DFT results

formula	symmetry	case	theory	remark	result	experiment
rock-salt silver monochloride	-	-	r²SCAN	-	calculated smallest direct gap 3.421 eV	smallest direct gap = 5.15 eV
elemental iron	Fm-3m, No. 225	(001) surface, 13.6 Å thick	PBEsol	doubtful	average DOS within approximately ±0.2 eV of the Fermi level 1.198 states/eV per atom; spin polarization near the Fermi level -16.21 %; highest spin moment of any atom 2.569 Bohr magnetons	-
tantalum(III) nitride	P-6m2, No. 187	(11-20) surface, 7.3 Å thick	LDA	-	surface energy 3.63 J/m^2	-
Al2SbP	P-4m2, No. 115	-	PW91	-	cell volume per atom 25.1 A^3/atom	-
In4AlAs2Sb3	R3m	-	PET-OMat-S+D3(BJ) (machine-learned potential)	-	cell volume per atom 31.2 A^3/atom	-
CoNiSi4	P4/mmm, No. 123	-	r²SCAN	-	average DOS within approximately ±0.4 eV of the Fermi level 0.180 states/eV per atom	-
W3TaS7Se	P3m1	-	GFN1-xTB (tight binding)	-	average DOS within approximately ±0.4 eV of the Fermi level 0.270 states/eV per atom	-
Si4Ge3Sn	P3m1, No. 156	P_Sn defect, 1-in-4 replacement	PBEsol	-	average DOS within approximately ±0.4 eV of the Fermi level 0.154 states/eV per atom	-
VGe2Sb	R3m	(11-20) surface, 3.6 Å film	PBEsol	-	mean NN distance 2.414 angstrom; film thickness t from the outermost nuclear positions 2.876 angstrom; shortest interatomic distance 2.322 angstrom	-
yttrium sesquioxide	R-3c, No. 167	Ti_Y defect, 1-in-12 replacement	PBE	-	length of lattice vector a 5.762 angstrom; c lattice constant 15.01 angstrom; average distance from the dopant site to its 6 nearest neighbors 2.132 angstrom; atomic volume change ΔΩ/Ω_0 -2.584 %	-
Co2GeSi	P21	(100) surface, 18.1 Å film	PBE	-	work function Φ 4.51 eV	-
zincite (zinc monoxide)	-	(10-10) surface, 5.6 Å thick	PW91	-	ionization potential (IP) 5.85 eV	ionisation energy = 7.82 eV ((10-10) face)
Sn2GeSi3N8	Pm, No. 6	-	PET-OMAD-S (machine-learned potential)	-	cell volume per atom 12.6 A^3/atom	-
MgZn3O4	P3m1, No. 156	(11-20) surface, 4.9 Å thick	PBEsol	-	calculated band gap E_g 1.88 eV	MgZn3O4 (alloy, P63mc): band gap = 3.83 eV (film, optical absorption)
HfTiSi4	F222, No. 22	(110) surface, 8.4 Å thick	r²SCAN	-	average DOS within approximately ±0.2 eV of the Fermi level 0.522 states/eV per atom	-
SnSiO4	Cmmm, No. 65	(010) surface, 15.9 Å thick	LDA	-	mean NN distance 1.828 angstrom; film thickness t from the outermost nuclear positions 15.12 angstrom; shortest interatomic distance 1.727 angstrom	-
K4Se3S3	P1	-	PBE	doubtful	hole effective mass (harmonic mean over directions) 1.915 mₑ	-
tetragonal zirconium trialuminide	-	(100) surface, 10.0 Å thick	PBE	-	work function Φ 4.26 eV	ZrAl3 (phase not stated): work function = 3.31 eV (1400 K, approximate)
dyscrasite (Ag3Sb)	Pmm2, No. 25	Cd_Ag defect (site 3 of 3), 1-in-24 replacement	LAK	-	average DOS within approximately ±0.4 eV of the Fermi level 0.262 states/eV per atom	-
Ge3Si5	Pmm2, No. 25	Bi_Ge defect (site 2 of 2), doped at 1 in 12, biaxially strained by +1.5% in the (001) plane	PBEsol	-	substitution energy 1.39 eV	-
TiW4	C2/m, No. 12	(100) surface, 19.2 Å thick	PBE	-	work function Φ 4.45 eV	-
cadmium monoantimonide	Pbca, No. 61	-	r²SCAN	-	cell volume per atom 29.4 A^3/atom	volume = 28.46 Å³/atom (diffraction)
manganese thiophosphate	C2/m, No. 12	substitutional vanadium on the Mn site, 1-in-6 replacement	rev-vdW-DF2	-	length of lattice vector a 5.959 angstrom; b 10.34 angstrom; c lattice constant 6.689 angstrom; average distance from the dopant site to its 6 nearest neighbors 2.498 angstrom; atomic volume change ΔΩ/Ω_0 -1.265 %	-
yttrium orthoniobate	P2/c, No. 13	(001) surface, 10.5 Å thick	PBE	doubtful: it includes the strain energy of another functional's geometry	surface energy 0.83 J/m^2	-
Sr2CuO2I2	I4/mmm, No. 139	ultrathin sheet, 2-layer	PBE+D3(BJ)	-	calculated band gap E_g 0.00 eV	-
Cd5S2SeTe2	R3m	-	LAK	-	calculated band gap E_g 0.68 eV	-
yttrium orthotantalate	P2_1, No. 4	-	r²SCAN	-	heat of formation -3.48 eV/atom	YTaO4 (M' monoclinic, P2/c): formation enthalpy = -2067 kJ/mol (powder, 298 K, oxide melt solution calorimetry with literature oxide enthalpies)
hafnium zirconate	Pc, No. 7	(010) surface, 5.0 Å thick	HSE06@PBE	-	ionization potential (IP) 8.39 eV	-
Ru3IrO8	C2/m, No. 12	-	PBE	doubtful: the average over energy may be far from the value at the Fermi level itself, and can even change the other way	average DOS within approximately ±0.4 eV of the Fermi level 0.579 states/eV per atom	-
Ge2SSe	Pm, No. 6	ultrathin sheet, 1-layer	GLLB-SC	-	hole effective mass (harmonic mean over directions) 0.320 mₑ	-
TaVH	Cm, No. 8	-	PBEsol	-	average DOS within approximately ±0.2 eV of the Fermi level 0.612 states/eV per atom; mean Fermi velocity ⟨v_F⟩ 4.546 10⁵ m/s	-
wurtzite magnesium monosulfide	P6_3mc, No. 186	(10-10) surface, 7.0 Å thick	r²SCAN	-	calculated smallest direct gap 3.977 eV	-